Computed values

tetragonal perovskite SrRuO3 [I4/mcm] by LAK (remark: doubtful: it includes the strain energy of another functional's geometry) => E_f -2.2 eV atom⁻¹
CoMnNi [P3m1] by DFT (PBE) (remark: doubtful: it includes the strain energy of another functional's geometry) => E_f 0.1 eV atom⁻¹
CdZnTe2 [R-3m] by vdW-DF-C09 (remark: doubtful: it includes the strain energy of another functional's geometry) => E_f -0.2 eV atom⁻¹
BaMg2Pb [P4/mmm] by DFT (LDA) (remark: doubtful: it includes the strain energy of another functional's geometry) => E_f -0.1 eV atom⁻¹
GaSbSeTe2 [R3m] by PBE+D3(BJ) => E_f -0.2 eV atom⁻¹
Ag4Se3 [R-3m] by DFT (r2SCAN) (remark: doubtful: it includes the strain energy of another functional's geometry) => E_f 0.0 eV atom⁻¹
B2Al3P2As3 [Imm2] by revPBE+D3(BJ) => E_f -0.1 eV atom⁻¹
AuNiS2 [R-3m] by DFT (PBEsol) => E_f -0.3 eV atom⁻¹
In6Se7 [P2_1/m] by DFT (PBEsol) => E_f -0.5 eV atom⁻¹
Ge2SnTiO6 [P4/mmm] by SevenNet-l3i5 (machine-learned potential) => E_f -1.4 eV atom⁻¹
LiNbO3 [P4mm] by DFT (PBEsol) => E_f -2.6 eV atom⁻¹; vs experiment: LiNbO3 (hexagonal, R3c): formation enthalpy = -1365.2 kJ/mol (298 K)
Ca2ZrTiO6 [P4/mmm] by r2SCAN+rVV10 => E_f -3.4 eV atom⁻¹
TiMo2SnS8 [C2/m] by DFT (PBE) (remark: doubtful: it includes the strain energy of another functional's geometry) => E_f -0.7 eV atom⁻¹
cubic La2O3 [Ia-3] by DFT (PBEsol) => E_f -3.5 eV atom⁻¹; vs experiment: La2O3 (P-3m1): formation enthalpy = -1792 kJ/mol, or -3.714 eV/atom (powder, 298.15 K, assessed combustion and solution calorimetry)
VSnS4, sheet by PET-OMat-S (machine-learned potential) => E_f -0.5 eV atom⁻¹
TaHfN [P31m] by BLYP (remark: doubtful: it includes the strain energy of another functional's geometry) => E_f -1.0 eV atom⁻¹